DFT results

vdW-DF-C09 run on BiSbSe4 [P-1, #2] (remark: doubtful) finished: hole mass (harmonic mean over directions) = 0.347 m_e
MACE-MPA-0 (machine-learned potential) run on CaYCo2Al [Imm2, #44] finished: bulk modulus = 74 GPa
HISS run on CoNi3Sn2 [P-3m1, #164], (0001) biaxial strain, ε = -1.2% finished: density of states within about 0.2 eV of the Fermi level = 0.425 states/eV per atom
DFT-r2SCAN run on Ba2Ag4In3Ga [P-4m2, #115], -1% [110] uniaxial strain finished: lattice constant a = 4.787 Å, lattice constant c = 11.44 Å, density = 7.099 g/cm³, mean distance to the nearest neighbour = 2.959 Å, shortest distance from Ba to its first shell of neighbours = 3.631 Å, longest distance from Ba to its first shell of neighbours = 3.765 Å
DFT-HSE06 run on BaIrGeO6 [P312, #149], (0001) biaxial strain, ε = +2% finished: net magnetic moment = 0.33 μB/atom
HSE06+D3 run on C7H4Cl2O [P21] finished: volume = 12.8 Å³/atom; vs measured: volume = 12.56 Å³/atom (120 K, diffraction)
MVS run on VOBr2 [Immm, #71], FM state finished: net magnetic moment = 0.25 μB/atom
PET-OMat-S (machine-learned potential) run on Lu6NiIn2 [P-62m, #189] finished: formation energy = -0.35 eV/atom
PET-OMAD-S (machine-learned potential) run on Pb5MgSeTe5 [P3m1, #156] finished: formation energy = -0.47 eV/atom
DFT-PBEsol run on CrIr2 [C2/m, #12] finished: formation energy = -0.19 eV/atom
PET-OMat-S (machine-learned potential) run on La2Te3 [Fddd] finished: formation energy = -1.56 eV/atom; vs measured: La2Te3 (I-43d): formation enthalpy = -724 kJ/mol (298 K)
r2SCAN+SOC run on Hf4Se2TeS5 [Cm, #8] finished: mean electron effective mass = 0.42 m_e
DFT (LDA) run on MnSi [Pm-3m] finished: density of states within about 0.2 eV of the Fermi level = 0.907 states/eV per atom, mean Fermi velocity = 4.265 10⁵ m/s, shear modulus (Hill average) = 119.9 GPa, Young's modulus (Hill average) = 310.5 GPa, elastic constant C11 = 375.9 GPa, elastic constant C12 = 189.9 GPa
rSCAN run on TiS2 [Pa-3, #205] (remark: doubtful: it includes the strain energy of another functional's geometry) finished: energy relative to the C2/m structure = 144.9 meV/atom
DFT-PBEsol run on CoAg6Al [P4/mmm] finished: lattice constant a = 3.985 Å, lattice constant c = 7.887 Å, density = 9.721 g/cm³, mean distance to the nearest neighbour = 2.788 Å, shortest distance from Al to its first shell of neighbours = 2.818 Å, longest distance from Al to its first shell of neighbours = 2.828 Å
DFT-PBEsol run on Sn4Si9C [Cm, #8], +1.6% [001] uniaxial strain finished: energy relative to the unstrained cell = 2.394 meV/atom, uniaxial stress, positive in tension = 2.239 GPa
MACE-MPA-0 (machine-learned potential) run on NbGeO4 [I-4, #82] finished: volume = 22.0 Å³/atom
r2SCAN+D3(BJ) run on AuAsS [Pca2_1, #29], (001) biaxial strain, ε = -1.5% finished: energy relative to the unstrained cell = 3.930 meV/atom, mean in-plane stress, positive in tension = -1.915 GPa
DFT-PBEsol run on Sr2Ca2Sn3GeN4 [Pm] finished: mean distance from the Sn site to its first shell of neighbours = 2.053 Å
DFT-r2SCAN run on Ca3RhCu [P2_1/m, #11], (100) biaxial strain, ε = +1.6% finished: lattice constant a = 7.685 Å, lattice constant b = 4.325 Å, lattice constant c = 8.278 Å, density = 3.798 g/cm³, mean distance to the nearest neighbour = 2.836 Å, shortest distance from Cu to its first shell of neighbours = 2.348 Å
PET-OMat-S (machine-learned potential) run on Zr4Nb4Mo [I4/mmm, #139] finished: lowest optical phonon at the zone centre (negative if imaginary) = 32.15 cm⁻¹
PBEsol+DMFT run on Mn2SnSe4 [I-42m, #121] finished: largest lasting moment of a d shell in the paramagnet = 4.708 μB, largest instantaneous moment of a d shell = 4.739 μB
DFT-PBEsol run on Y2FeO4 [I4/mmm, #139] finished: density = 6.103 g/cm³, mean distance to the nearest neighbour = 2.018 Å, lattice constant a = 3.660 Å, lattice constant c = 12.09 Å, mean distance from the Y site to its 9 nearest neighbours = 2.517 Å
DD-PBE0 run on Cd3HgS4 [Amm2, #38], (010) biaxial strain, ε = +0.75% finished: onset of strong absorption (10 per μm) = 2.892 eV, reflectance at 589 nm = 19.63 %, refractive index at 589 nm = 2.522, extinction coefficient at 589 nm = 0.383, refractive index at 193 nm = 2.142, extinction coefficient at 193 nm = 1.344
SevenNet-0 (machine-learned potential) run on In2Al10AsP7Sb4 [Cm, #8] finished: shear modulus (Hill average) = 22.49 GPa, Young's modulus (Hill average) = 60.20 GPa, Poisson's ratio (Hill average) = 0.339, Vickers hardness (empirical estimate) = 3.396 GPa, longitudinal speed of sound in a polycrystal = 5.070 km/s, transverse speed of sound in a polycrystal = 2.505 km/s
DFT-r2SCAN run on Co2Cu3In5 [P3m1, #156], at p = 12 GPa finished: lattice constant a = 2.952 Å, lattice constant c = 20.90 Å, density = 9.293 g/cm³, mean distance to the nearest neighbour = 2.586 Å, shortest distance from Cu to its first shell of neighbours = 2.398 Å, longest distance from Cu to its first shell of neighbours = 2.652 Å
DFT-HSE06 run on rock-salt CdS [Fm-3m, #225], (110) biaxial strain, ε = -4.5% finished: volume = 19.4 Å³/atom; vs measured: unstrained CdS (F-43m): volume = 24.81 Å³/atom (diffraction)
r2SCANh run on Sr2Si3O8 [C2/m, #12] finished: calculated smallest direct gap = 5.669 eV
DFT-HSE06 run on GdPd2Si2 [I4/mmm], -4.5% uniaxial strain along [001] finished: net magnetic moment = 1.42 μB/atom
rev-vdW-DF2 run on ScGeSbSe4 [R3m, #160] finished: formation energy = -0.76 eV/atom
SOGGA run on In5GaAlP7 [R3m, #160] finished: calculated smallest direct gap = 0.605 eV
DFT-r2SCAN run on ZrNbAg12Sb2 [I4/mmm], on the lattice of ZrNbPd12Sb2 finished: calculated band gap = 0.00 eV